| Formula | Space group | Case | Functional | Remark | Result | observed |
|---|---|---|---|---|---|---|
| brannerite-type ZnV2O6 | C2/m | +3% biaxial strain in the (010) plane | PBEsol | - | average volume per atom 11.3 A^3/atom | unstrained ZnV2O6 (C2): volume = 11.07 Å³/atom (diffraction) |
| tetragonal LuHf₂NbO₈ | I4̄m2 | - | r2SCAN | doubtful: two programs disagree under PBEsol | effective mass of electrons 1.14 m_0 | - |